C6H7ClN2O2 (P-1): calculated and measured properties

Volume: calculated: r2SCAN+rVV10 9.83 Å³/atom | expt.: 10.64 Å³/atom (293 K, diffraction)